First-principles data

Crystal, Space group, System, Theory, Remark, Highest zone-center phonon [cm-1], measured
hexagonal InS, P63/mmc, -, HSE06+D3, without LO-TO splitting, 299, "InS (Pnnm): highest zone-centre phonon 317.6 cm⁻¹ (single crystal, 300 K, Raman scattering)"
TiTaSb, I4/mmm, -, HSE03, without LO-TO splitting, 251, -
tetragonal Lu2SrS2H4, I4/mmm, -, HSE06 hybrid DFT, without LO-TO splitting, 1133, -
ZrTiNbAu, P4mm, -, PET-OMat-S (machine-learned potential), without LO-TO splitting, 244, -
Cu2GaAlSe4, I-4, +1.8% shear strain between [110] and [001], PET-OMAD-S (machine-learned potential), without LO-TO splitting, 342, -
Ta3Mn3Ir3Al2Tl, Imm2, -1.5% biaxial strain in the (001) plane, DFT (PBEsol), without LO-TO splitting, 335, -
MgIn2SnAs4, I-42m, -, DFT (PBEsol), without LO-TO splitting, 287, -
trigonal RuZr2, P-3m1, constrained to the Ta2Ru lattice, HSE06 hybrid DFT, without LO-TO splitting, 247, -
cubic VMo2Ti, F-43m, -, DFT (PBEsol), without LO-TO splitting, 283, -
cubic Cr4MnCaSe8, F-43m, -0.5% uniaxial strain parallel to [111], HSE06 hybrid DFT, without LO-TO splitting, 291, -
triclinic CsSiS3, P-1, constrained to the CsSiSe3 lattice, PET-OMat-S+D3(BJ) (machine-learned potential), without LO-TO splitting, 642, -
tetragonal Ti3MoC4, I4/mmm, -, GFN1-xTB (tight binding), without LO-TO splitting, 555, -
tetragonal Pt2TiScCa, I-4m2, -, DFT (PBEsol), without LO-TO splitting, 293, -
cubic FeLu3Sb, Pm-3m, -, optB88-vdW, without LO-TO splitting, 163, -
monoclinic MnGe2I6, C2/m, -, r2SCAN+rVV10, without LO-TO splitting, 179, -
orthorhombic VInO4, -, sheared by +1.5% between the [010] and [001] axes, HSE06 hybrid DFT, without LO-TO splitting, 978, unstrained VInO4 (Cmcm): highest zone-centre phonon 918 cm⁻¹ (Raman)
RbMgCl3, Pm-3m, -, PBEsol+D3, without LO-TO splitting, 292, -
monoclinic InSiTe2S, C2, at 0.5 GPa, r2SCAN+D3(BJ), without LO-TO splitting, 532, -
MgHg3Se2Te2, Cmm2, -, r2SCAN meta-GGA, without LO-TO splitting, 281, -
cubic CdBa2H6, Fm-3m, -, r2SCAN+D3(BJ), without LO-TO splitting, 1245, -
tetragonal AgKC2, P4/mmm, -0.75% (110) biaxial strain, HISS, without LO-TO splitting, 2131, unstrained AgKC2 (P4/mmm): highest zone-centre phonon 1963 cm⁻¹ (Raman)
orthorhombic CdPb3Te4, Pmmm, +2% (001) biaxial strain, GFN1-xTB (tight binding), without LO-TO splitting, 156, -
trigonal In2BN2As, P3m1, -, PET-OMat-S (machine-learned potential), without LO-TO splitting, 1108, -
cubic NiGe, P213, constrained to the NiSi lattice, PET-MAD-S 1.6 (machine-learned potential), without LO-TO splitting, 326, -
monoclinic InSbTe4, C2/m, -, DFT (PBEsol), without LO-TO splitting, 141, -
CsRbMg2Sb2, P4mm, -, r2SCAN meta-GGA, without LO-TO splitting, 259, -
tetragonal ZnIr3W2, P4/mmm, -, DFT (PBEsol), without LO-TO splitting, 225, -
tetragonal Ag3BaGe, I4mm, -, DFT (PBEsol), without LO-TO splitting, 194, -
rhombohedral WCsBr6, R-3m, +1.5% (0001) biaxial strain, r2SCAN meta-GGA, without LO-TO splitting, 229, -
CuO, P42/mmc, -, DFT (PBEsol), without LO-TO splitting, 540, "CuO (monoclinic (tenorite), C2/c): highest zone-centre phonon 625 cm⁻¹ (powder, 300 K, Raman spectroscopy)"
ScInAl2N4, P2/m, -, MACE-MPA-0 (machine-learned potential), without LO-TO splitting, 612, -
In3AlP3Sb, R3m, -, r2SCAN meta-GGA, without LO-TO splitting, 351, -